Ti4Rh (R-3m, No. 166) by hybrid DFT (HSE06) => theoretical electronic band gap 0.00 eV
MgZn3O4 (I-42m), +1% uniaxial strain along [100] by evGW@r2SCAN => theoretical electronic band gap 4.14 eV [experimental value: Mg0.25Zn0.75O (alloy, wurtzite, P63mc): band gap 3.8 eV (film, 300 K, optical absorption)]